PET-OMat-S (machine-learned potential) gives alpha-cristobalite GeO₂ (No. 92) (+2.4% biaxial strain in the (001) plane) a volume per atom of 16.3 Å³ per atom. When unstrained GeO2 (P42/mnm) is measured, the volume is 9.21 Å³/atom (diffraction).